PBE+D3(BJ) gives monoclinic Ru<sub>2</sub>Cl<sub>3</sub>Br<sub>3</sub> (space group Pm) (biaxial ε<sub>∥</sub> = +0.5%, (001) plane) a cell length a of 6.328 Å, a cell length b of 5.760 Å, a lattice parameter c of 10.82 Å, a D<sub>calc</sub> of 4.615 g/cm^3, a mean nearest-neighbour (NN) spacing of 2.413 Å and a smallest first-neighbour distance of ruthenium of 2.360 Å.
PET-OMat-S (machine-learned potential) predicts that monoclinic V<sub>3</sub>Se<sub>4</sub> (space group C2/m) (biaxial ε<sub>∥</sub> = +1%, (001) plane) has a strain energy of 1.280 meV/atom and a mean in-plane normal stress in the tension-positive convention of 1.137 GPa.
vdW-DF2 predicts that hexagonal manganese arsenide (space group P6<sub>3</sub>/mmc) (remark: doubtful) has an atomic volume of 18.7 Å3/atom. Measurements on MnAs (Pnma) find a volume of 16.73 Å³/atom (diffraction).
PBEsol gives rhombohedral NiFe (space group R-3m) (+1.5% (0001) biaxial strain, out-of-plane dimension fixed) a mean nearest-neighbour (NN) spacing of 2.504 Å, a smallest first-neighbour distance of nickel of 2.504 Å and a maximum distance from Ni to its first-shell neighbors of 2.515 Å.